Calculated properties

Ge2SnSiO8 [P1] | PBEsol | enthalpy of formation: -1.86 eV/atom
dilithium oxide (Li2O) [Fm-3m, #225], (111) facet, film thickness 10.7 Å | PBEsol | electron affinity (EA): 0.99 eV
antifluorite Mg2Sn [Fm-3m] | revPBE | density of states within about 0.2 eV of the Fermi energy: 0.102 states/eV per atom
ZnTlAlO4 [R3m, #160] | PBE | unit-cell edge length a: 3.359 Å | mass density: 7.010 g cm⁻³ | ⟨dNN⟩: 1.980 Å | average distance d_avg from Al to the 5 nearest atoms: 1.918 Å
α-quartz SiO2 [P3221], (0001) surface, 10.9 Å film | PW91 (remark: doubtful: it includes the strain energy of another functional's geometry) | surface formation energy: 2.22 J/m²; vs lab value: SiO2 (quartz, P3121): mean surface energy = 0.78 J/m² (powder)
GaAlO3 [R3c, #161], substitutional In impurity at the Ga site, 1 in every 8 substituted | PBE0@PBE | theoretical maximum gap around the Fermi energy: 6.115 eV | theoretical gap between the highest occupied and lowest unoccupied levels: 6.115 eV; vs lab value: GaAlO3 (alloy, R-3c): band gap = 6.45 eV (film, XPS energy-loss onset)
β-indium(II) selenide [P63/mmc, #194], substitutional Bi impurity at the Se site, 1 in every 16 substituted | PBE+rVV10L (remark: doubtful: it includes the strain energy of another functional's geometry) | substitution energy: 1.98 eV
MnFePdNi [Ama2] | PBE | mean atomic volume: 13.2 Å³/atom